Computed values

According to LDA, B2NP (space group R3m) (remark: without LO-TO splitting) has a top zone-centre optical mode of 1034 cm⁻¹.
At the PBE+D3(BJ) level, CuPt-ordered InP0.5As0.5 (space group R3m) (remark: without LO-TO splitting) shows a top zone-centre optical mode of 303 cm⁻¹.
According to GGA-PBE, a freestanding sheet of MoSSe (uniaxial Δa/a0 = +1.2%, with a the shortest lattice vector) (remark: without LO-TO splitting) has a top zone-centre optical mode of 427 cm⁻¹.
At the GFN1-xTB (tight binding) level, trigonal ordered Ga0.5Al0.5As (space group P3m1) ((0001)-plane biaxial strain: +2%, cell clamped out of plane) (remark: without LO-TO splitting) shows a top zone-centre optical mode of 305 cm⁻¹.
According to PET-MAD-S 1.6+D3(BJ) (machine-learned potential), HfZrF8 (space group C222) (remark: without LO-TO splitting) has a top zone-centre optical mode of 570 cm⁻¹.
At the LDA level, RbBr (space group Pm-3m) (+4.5% shear strain between [001] and [110]) (remark: without LO-TO splitting) shows a top zone-centre optical mode of 103 cm⁻¹. Measurements on RbBr (Fm-3m) find a highest zone-centre phonon of 88 cm⁻¹ (film, far-infrared transmission).
According to GGA-PBEsol, cubic lanthanum hexaboride (space group Pm-3m) (lattice fixed to that of EuB6) (remark: without LO-TO splitting) has a top zone-centre optical mode of 1291 cm⁻¹. In the lab, unstrained LaB6 (Pm-3m) shows a highest zone-centre phonon of 1256 cm⁻¹ (single crystal, A1g mode, highest of the Raman-active modes, Raman scattering).
According to PET-OMat-S (machine-learned potential), orthorhombic intermetallic TaNbRu5Co (space group Pmm2) (remark: without LO-TO splitting) has a top zone-centre optical mode of 209 cm⁻¹.
At the PET-MAD-S 1.6+D3(BJ) (machine-learned potential) level, hexagonal AlBNSb (space group P-6m2) (remark: without LO-TO splitting) shows a top zone-centre optical mode of 945 cm⁻¹.
At the GGA-PBE level, trigonal ScInGaN3 (scandium indium gallium nitride) (space group P3m1) (remark: without LO-TO splitting) shows a top zone-centre optical mode of 643 cm⁻¹.
According to PET-OMat-S+D3(BJ) (machine-learned potential), monoclinic YSc2N3 (yttrium scandium nitride) (space group C2/m) (remark: without LO-TO splitting) has a top zone-centre optical mode of 637 cm⁻¹.
At the r²SCAN level, TaN (space group P63/mmc) (-4.5% biaxial strain in the (0001) plane, other dimensions held) (remark: without LO-TO splitting) shows a top zone-centre optical mode of 646 cm⁻¹.